When zinc-blende BP [F-43m] is calculated with DFT-PBEsol (remark: without LO-TO splitting), the top optical phonon is 811 cm⁻¹. Experiment gives it a highest zone-centre phonon of 794 cm⁻¹ (zinc blende, 300 K, Raman scattering).
When rock-salt GdN ((110) biaxial strain, ε∥ = +1%, ε⊥ = 0) is calculated with DFT-PBE (remark: without LO-TO splitting), the top optical phonon is 119 cm⁻¹.
When cubic BaHfO₆SnTi [F-43m, #216] is calculated with DFT-r2SCAN (remark: without LO-TO splitting), the top optical phonon is 816 cm⁻¹.
We ran SevenNet-0 (machine-learned potential) on tetragonal Al₅CuIrNi₃ [P4mm, #99] (remark: without LO-TO splitting) and found that its top optical phonon is 345 cm⁻¹.